Within HSE06, LuScO3 (001) (Pnma) (10.6 Å film) is found to have a calculated band-gap energy of 4.84 eV.
Within PBEsol, CrIr2 (P-62m) is found to have an elastic stiffness constant C33 of 634.6 GPa, an elastic stiffness constant C44 of 162.1 GPa, a Hill-averaged Poisson ratio of 0.278, a polycrystalline longitudinal elastic wave velocity vl of 5.700 km/s, a vt (polycrystal) of 3.161 km/s and a Debye characteristic temperature from elastic data of 444.0 K.
Within HSE06, Pb5CdS6 (010) (C2/m) (12.3 Å film) is found to have a valence band maximum below the vacuum level of 4.90 eV.
Cd6S2Se3Te (P31m) was studied in PBEsol+D3(BJ), where its calculated band-gap energy equals 0.63 eV.
Within r²SCAN+D3(BJ)-ATM, a Ca_Sr^{0} center (site 1 of 2) in Sr3Ca4Zn (P4/mmm) (32-atom cell) is found to have a density of states within about 0.4 eV of the Fermi energy of 1.083 states/eV per atom.
NaAgGa2Te4 (I-42m) was studied in HSE06, where its V/N equals 32.4 Å³ per atom.
Within v2-sregTM, CaPd2GeSi (I4mm) is found to have a calculated band-gap energy of 0.00 eV.
Within AM05, a Ge_B center (next to 1 C) in B6C (R-3m) (1 in 48) (remark: doubtful: it includes the strain energy of another functional's geometry) is found to have a substitution energy E_sub of 2.70 eV.
A V_C^{0} center (next to 2 Hf and 4 Ti) in HfTi3C2 (P-3m1) (36-atom cell, from the pure elements) was studied in PBEsol, where its defect formation energy equals 2.54 eV.
Within r²SCAN+rVV10, Ni3Si (100) (I4/mmm) (5.2 Å film) is found to have an E_surf of 2.69 J/m^2.
Sr5Si4 (010) (C2/m) (9.6 Å film) was studied in MACE-MPA-0 (machine-learned potential), where its E_surf equals 0.73 J/m^2.
A Sb_Te center (next to 5 Ge and 1 Sn) in Sn3Ge3S2Te4 (Cm) (25% Sb) was studied in r2SCAN, where its calculated energy gap between occupied and unoccupied states equals 0.000 eV.
A Fe_Zr center in ZrS (P4/nmm) (1 in 16) was studied in r2SCAN, where its lattice parameter a equals 3.614 Å, its lattice parameter c equals 5.534 Å, its doped-site bond distance d_avg, averaged over the 6 nearest neighbours equals 2.533 Å and its relative variation of the volume per atom equals 0.394 %.
Within r2SCAN, a Re_Ru center in Na4RuH6 (R-3c) (1 in 4) is found to have a net spin magnetic moment per cell of 1 μB.
A neutral La vacancy in LaTaN2O (Pbcm) (40-atom cell) was studied in HSE06, where its calculated widest gap in the density of states around EF equals 1.224 eV, its calculated energy gap between occupied and unoccupied states equals 0.274 eV, its net spin magnetic moment per cell equals 3 μB and its maximum spin magnetic moment on a single atom equals 0.440 μB. In experiments on undoped LaTaN2O (alloy, C2/m), the band gap is 1.9 eV (optical measurement).
Hf8ZrTi3N4 (C2/m) was studied in PBEsol, where its V/N equals 16.2 Å³ per atom.
Within LDA, a Cr_Ge center in GeS2 (P4_2/nmc) (1 in 8) (remark: doubtful: the moment doesn't fit the electron count, so bands are partly filled on this k-mesh) is found to have a net spin magnetic moment per cell of 0.889 μB and a maximum spin magnetic moment on a single atom of 0.949 μB.
Within PBEsol+D3(BJ), Zn5SSe4 (I-4) is found to have a CBM effective mass of 0.11 m_0.
The (11-20) surface of In4P3As (R3m) (6.3 Å film) was studied in HSE12, where its valence band maximum below the vacuum level equals 5.67 eV.
Within r2SCAN, a Ge_Co^{0} center (next to 1 Co, 6 Ge and 4 Ni) in Co5Ni2Ge4 (P3m1) (33-atom cell) is found to have a density of states within about 0.4 eV of the Fermi energy of 0.626 states/eV per atom, a DOS spin polarization near EF of -31.59 %, a net spin magnetic moment per cell of 14.07 μB and a maximum spin magnetic moment on a single atom of 1.888 μB.
Within r2SCAN, HfNi6Ge6 (10-11) (P6/mmm) (7.6 Å film) is found to have a nearest-neighbor distance averaged over all atoms of 2.414 Å, a separation of the film's two opposite outermost atomic planes of 6.202 Å and a minimum nearest-neighbour distance of 2.343 Å.
A V_Cd^{0} center (site 1 of 2) in CdO (Pmmn) (24-atom cell) was studied in HSE06, where its calculated widest gap in the density of states around EF equals 0.848 eV, its calculated energy gap between occupied and unoccupied states equals 0.848 eV, its net spin magnetic moment per cell equals 2 μB and its maximum spin magnetic moment on a single atom equals 0.806 μB. In experiments on undoped CdO (rock-salt, Fm-3m), the band gap is 0.8 eV (298 K, indirect).
Within SevenNet-l3i5 (machine-learned potential), ZrTi2PdNi3P4 (Pm) is found to have an enthalpy of formation of -0.99 eV atom⁻¹.
The (001) surface of ZrGe3 (Cmcm) (11.5 Å film) was studied in HISS (remark: doubtful: it includes the strain energy of another functional's geometry), where its E_surf equals 1.08 J/m^2.
Within r2SCAN, In3Al2P2As3 (Imm2) is found to have a calculated band-gap energy of 1.17 eV.
Hf6In2N (0001) (P-3m1) (5.1 Å film) was studied in vdW-DF3-opt2, where its density of states within about 0.2 eV of the Fermi energy equals 1.056 states/eV per atom.
Within PBEsol, Ti5Co (10-10) (P6_3/mmc) (4.7 Å film) is found to have a density of states within about 0.2 eV of the Fermi energy of 1.714 states/eV per atom.
CrIrCo2 (001) (Cmcm) (6.0 Å film) was studied in PBEsol+DMFT, where its largest screened d-shell local moment in the paramagnetic phase equals 1.211 μB, its maximum instantaneous local moment of a d shell equals 2.524 μB and its mass enhancement m*/m equals 1.794.
Sn2Si3C2Ge3 (I-4m2) was studied in PBEsol, where its density of states within about 0.2 eV of the Fermi energy equals 0.155 states/eV per atom, its shear modulus (VRH average) equals 38.58 GPa, its modulus of elasticity (Hill average) equals 102.1 GPa, its elastic stiffness constant C11 equals 129.5 GPa, its elastic stiffness constant C12 equals 86.86 GPa and its elastic stiffness constant C13 equals 76.64 GPa.
A Ga_Cd center (site 4 of 4) in MgCd2S3 (P3m1) (1 in 12) was studied in AM05 (remark: doubtful: it includes the strain energy of another functional's geometry), where its substitution energy E_sub equals 0.83 eV.
CoCuAl12 (Cmmm) was studied in EAM (force field), where its V/N equals 15.9 Å³ per atom.
Within optB88-vdW, the (100) surface of HfTi2Al2 (P4/mbm) (7.4 Å film) is found to have an electron work function of 4.10 eV.